* Pb4SeBr6 (Imm2): hybrid DFT (HSE06) theoretical band gap 2.76 eV [experimental value: optical gap 1.6 eV (reflection spectra)]
* BaTiS3 (Cmc21): DFT (r2SCAN) volume 23.3 Å³/atom [experimental value: BaTiS3 (P63/mmc): volume 22.92 Å³/atom (diffraction)]
* VPt8 (I4/mmm): DFT (PBE) shear modulus 86 GPa, Young's modulus 231 GPa
* Lu2Ir6B (P4/mmm): DFT (r2SCAN) volume 15.1 Å³/atom
* CoRh2Se4 (Fd-3m), double counting: following, kelvin: 600: PBEsol+DMFT at 600 K magnetic ions' share of the states at the poorer edge of the gap by DMFT, taken as 0 if there is no gap or a wide band sets it 11 %
* NiCoTe2 (P-3m1): DFT (r2SCAN) bulk modulus 68 GPa
* NbTl3Po4 (I-43m): r2SCAN+rVV10 magnetic moment 0.00 μB/atom
* Sc3Cu3Sb4 (I-43d): hybrid DFT (HSE06) theoretical least direct gap 0.67 eV
* Cu2WS4 (P-42c): DFT (r2SCAN) density 4.58 g/cm³, cohesive energy 4.49 eV/atom
* K2NaLiO2 (Ibam): DFT (r2SCAN) theoretical band gap 3.45 eV
* RbKPd2F6 (P4/mmm): r2SCAN linear response, Monte Carlo Néel temperature by linear response 799 K
* CaO6 (C2/m): DFT (r2SCAN) magnetic moment 0.00 μB/atom
* CsZnGaF6 (Imma): DFT (PBE) volume 16.1 Å³/atom
* FeNbBr8 (Cmcm): r2SCAN+rVV10 largest atomic moment 3.73 μB, magnetisation 0.00 T, lead of parallel spins over the best other order -16 meV per magnetic atom
* LaRuI (P-3m1): r2SCAN+rVV10 formation energy -0.89 eV/atom
* ZnIBr (I-42d): DFT (r2SCAN) volume 65.1 Å³/atom
* KAgPbF6 (R3): DFT (r2SCAN) volume 18.6 Å³/atom
* AgI4Br5 (C2): r2SCAN+rVV10 formation energy -0.14 eV/atom
* SiH3Cl (P21/c): r2SCAN+D4 density 1.36 g/cm³
* YCo3Si (P4mm): DFT (r2SCAN) magnetic moment 0.00 μB/atom
* CsNa2Bi3F12 (P3): DFT (PBE) theoretical least direct gap 5.07 eV
* TaVCo (Cmcm): DFT (r2SCAN) volume 13.6 Å³/atom
* SrMnSi2O6 (C2): r2SCAN+U theoretical band gap 3.61 eV
* CoMn(CO3)2 (P21/c): DFT (r2SCAN) formation energy -1.56 eV/atom